DFT results

## Mn3ISn2N in R3m
SevenNet-l3i5 (machine-learned potential) results
remark: doubtful: it relaxed to a cell whose proportions differ from the given one's by over 8%
volume: 18.6 Å³/atom

## AuMnSb in P4/nmm
DFT (LDA) results
remark: not the ground state
volume: 19.2 Å³/atom
experiment: AuMnSb (F-43m): volume 21.58 Å³/atom (diffraction)

## ordered CuIn0.75Al0.25O2 in P2/m, -1% [001] uniaxial strain
DFT-r2SCAN results
volume: 12.7 Å³/atom

## ordered Zr0.5Ti0.5Si0.5Ge0.5 in Pm
SevenNet-l3i5 (machine-learned potential) results
volume: 17.1 Å³/atom

## zirconium germanate in I-4m2
DFT-PBEsol results
volume: 12.5 Å³/atom
experiment: ZrGeO4 (I41/a): volume 10.41 Å³/atom (diffraction)

## PbSi3C4 in P3m1
optB88-vdW results
volume: 12.6 Å³/atom

## Hf3Ni2Si3 in Cmcm
SevenNet-0 (machine-learned potential) results
volume: 15.3 Å³/atom
experiment: volume 15.35 Å³/atom (diffraction)

## Ga2La in P6/mmm
revPBE+D3(BJ) results
volume: 23.1 Å³/atom
experiment: volume 23.72 Å³/atom (293 K, diffraction)

## GaScYN3 in Imm2, (001) plane strained biaxially by +1.5%
MACE-MPA-0+D3(BJ) (machine-learned potential) results
volume: 12.0 Å³/atom

## GST in Cm
DFT-r2SCAN results
volume: 31.8 Å³/atom

## titanium dioxide in P3121, +0.8% [1-100] uniaxial strain
Buckingham (force field) results
volume: 21.4 Å³/atom
experiment: unstrained TiO2 (P42/mnm): volume 10.39 Å³/atom (diffraction)

## Tl3Ni2O4 in Fddd
PBE+U results
volume: 16.4 Å³/atom

## GeSi2O6 in C2, (001) plane strained biaxially by -0.75%
PET-OMat-S (machine-learned potential) results
volume: 13.5 Å³/atom

## Ag in Fm-3m, -2% uniaxial strain along [001]
DFT-PBEsol results
volume: 16.6 Å³/atom
experiment: unstrained Ag (Fm-3m): volume 17.05 Å³/atom (293 K, diffraction)

## CsCl-type titanium aluminide
AM05 results
volume: 15.8 Å³/atom

## CrBa3O4F in I4/mcm
PBE+U results
volume: 17.8 Å³/atom

## Cd3Hg3S4Se2 in Cm, +1.6% uniaxial strain along [100]
DFT-PBEsol results
volume: 26.3 Å³/atom

## NbPtS2Se2 in P-6m2
rev-vdW-DF2 results
volume: 19.9 Å³/atom

## Zn4S3O in Cm, (010) plane strained biaxially by +1.2%
PBE+D3(BJ) results
volume: 17.7 Å³/atom

## alpha-platinum dioxide in P-3m1, (0001) plane strained biaxially by +3.6%
rVV10 results
volume: 12.2 Å³/atom

## In4Li5 in P-3m1
DFT-r2SCAN results
volume: 19.2 Å³/atom

## NaSbN2 in R-3m
PET-OMat-S (machine-learned potential) results
volume: 12.9 Å³/atom

## LiZn4PBi2 in P4/mmm
MACE-MPA-0 (machine-learned potential) results
volume: 27.8 Å³/atom

## SnGeTi2O8 in P3, at 1.5 GPa
MACE-MPA-0 (machine-learned potential) results
volume: 21.4 Å³/atom